MgGeN2 (R3m)
functional: DFT-LDA
calculated band gap: 0.4 eV
lab value: MgGeN2 (Pna21): band gap 4.28 eV (film, optical transmittance)

HgSiN2 (P-6m2)
functional: LAK
calculated band gap: 0.0 eV